Computed values

In the lab, V6O13 (C2/m) shows a = 11.922, b = 3.68, c = 10.138 Å (on the paper's own axes). We ran r2SCAN+D3 on monoclinic hexavanadium tridecaoxide in C2/m, #12 and found that its unit-cell edge length a is 11.840 Å, its length of lattice vector b is 3.649 Å, its c-axis length is 10.098 Å and its β is 100.75 deg.

Experimentally, CsB3O5 (P212121) has a = 6.213, b = 8.521, c = 9.17 Å (diffraction, on the paper's own axes). We ran rev-vdW-DF2 on orthorhombic caesium triborate in P2₁2₁2₁, #19 and found that its unit-cell edge length a is 6.202 Å, its length of lattice vector b is 8.524 Å and its c-axis length is 9.179 Å.

In experiments on HgGa2S4 (I-4), a = 5.507, c = 10.23 Å (tetragonal). When defect chalcopyrite HgGa2S4 in I-4 is calculated with SCAN, the unit-cell edge length a is 5.554 Å and the c-axis length is 10.279 Å.

Experiment gives FeCO3 (R-3c) a = 4.689, c = 15.373 Å (siderite, calcite type). We ran PBE on calcite-type ferrous carbonate and found that its unit-cell edge length a is 4.717 Å and its c-axis length is 15.473 Å.

As measured, CdSiAs2 (I-42d) has a = 5.884, c = 10.882 Å (chalcopyrite, 298 K). We ran BLYP on chalcopyrite cadmium silicon diarsenide in I4̄2d, #122 and found that its unit-cell edge length a is 6.082 Å and its c-axis length is 11.342 Å.

When hexagonal Nb-Co compound NbCo₃ in P6₃mc, #186 is calculated with RPBE, the unit-cell edge length a is 4.749 Å and the c-axis length is 15.619 Å.

As measured, Cu3NbSe4 (P-43m) has a = 5.655 Å (powder XRD). We ran rVV10 on sulvanite copper niobium selenide and found that its unit-cell edge length a is 5.704 Å.

Experiment gives Ag5IO6 (R-3c) a = 5.937, c = 32.147 Å (diffraction). When rhombohedral pentasilver orthoperiodate in R3̄c, #167 is calculated with BLYP, the unit-cell edge length a is 6.163 Å and the c-axis length is 33.222 Å.

Experimentally, Pd(IO3)2 (Pbca) has a = 5.839, b = 6.037, c = 15.071 Å (293 K, diffraction, on the paper's own axes). We ran PBE on orthorhombic palladium(II) iodate in Pbca, #61 and found that its unit-cell edge length a is 6.536 Å, its length of lattice vector b is 6.661 Å and its c-axis length is 14.494 Å.

As measured, V2CAs (P63/mmc) has a = 3.11, c = 11.3 Å (MAX phase). We ran LAK on hexagonal V₂CAs in P6₃/mmc, #194 and found that its unit-cell edge length a is 3.127 Å and its c-axis length is 11.352 Å.

In experiments on CeVO4 (I41/amd), a = 7.383, c = 6.485 Å (zircon, powder, XRD). When CeVO4 in I41/amd is calculated with SCAN, the unit-cell edge length a is 7.351 Å and the c-axis length is 6.447 Å.

In the lab, V3Ge (Pm-3n) shows a = 4.76 Å (beta-W type (A15)). When A15 V₃Ge in Pm3̄n, #223 is calculated with HSE06+D3, the unit-cell edge length a is 4.657 Å.

As measured, Ce15B8N25 (R-3c) has a = 14.5, c = 21.155 Å (diffraction). We ran PBE0 on rhombohedral Ce₁₅B₈N₂₅ in R3̄c, #167 and found that its unit-cell edge length a is 14.320 Å and its c-axis length is 20.791 Å.

When Pt2B in P63/mmc is calculated with vdW-DF2, the unit-cell edge length a is 3.056 Å and the c-axis length is 10.617 Å.

Experimentally, RbSb (P212121) has a = 7.315, b = 7.197, c = 12.815 Å (on the paper's own axes). We ran B3LYP on orthorhombic RbSb (rubidium antimonide) in P2₁2₁2₁, #19 and found that its unit-cell edge length a is 7.374 Å, its length of lattice vector b is 7.679 Å and its c-axis length is 13.166 Å.

Measurements on Er (P63/mmc) find a = 3.559, c = 5.585 Å (hcp, 297 K). We ran r2SCAN+rVV10 on hcp erbium metal and found that its unit-cell edge length a is 3.531 Å and its c-axis length is 5.650 Å.

In experiments on TaNi3 (P21/m), a = 4.532, b = 5.125, c = 8.632 Å (quoted cell, on the paper's own axes). When monoclinic Ta-Ni compound TaNi₃ in P2₁/m, #11 is calculated with LAK, the unit-cell edge length a is 4.568 Å, the length of lattice vector b is 5.155 Å, the c-axis length is 8.680 Å and the β is 100.86 deg.

As measured, Sn2S3 (Pnma) has a = 8.864, b = 3.747, c = 14.02 Å (diffraction, on the paper's own axes). We ran RPBE on ottemannite ditin trisulfide (remark: it relaxed far from the starting structure) and found that its unit-cell edge length a is 10.603 Å, its length of lattice vector b is 3.792 Å and its c-axis length is 18.215 Å.

When Pb3BiV3O12 in Cc is calculated with r2SCAN, the unit-cell edge length a is 10.804 Å, the length of lattice vector b is 15.272 Å and the c-axis length is 9.350 Å.

Experiment gives NbF5 (C2/m) a = 9.627, b = 14.456, c = 5.128 Å (293 K, powder XRD, on the paper's own axes). We ran PBEsol on monoclinic niobium(V) fluoride in C2/m, #12 (remark: it relaxed far from the starting structure) and found that its unit-cell edge length a is 10.394 Å, its length of lattice vector b is 15.048 Å, its c-axis length is 5.798 Å and its β is 93.01 deg.

When LaRhO3 (Pnma) is measured, a = 5.7, b = 7.897, c = 5.524 Å (294 K, diffraction, on the paper's own axes). We ran revPBE+D3 on orthorhombic lanthanum rhodium oxide and found that its unit-cell edge length a is 5.812 Å, its length of lattice vector b is 7.885 Å and its c-axis length is 5.469 Å.

Measurements on LiZnN (F-43m) find a = 4.9 Å. When LiZnN in F-43m is calculated with AM05, the unit-cell edge length a is 4.856 Å.

Experimentally, Al3Li (Pm-3m) has a = 4.01 Å (δ' (L12)). We ran revPBE on L12 Al₃Li and found that its unit-cell edge length a is 4.051 Å.

As measured, Ag2SO4 (Fddd) has a = 5.796, b = 10.224, c = 12.667 Å (diffraction, on the paper's own axes). We ran r2SCAN+rVV10 on orthorhombic Ag2SO4 in Fddd and found that its unit-cell edge length a is 5.522 Å, its length of lattice vector b is 10.814 Å and its c-axis length is 12.546 Å.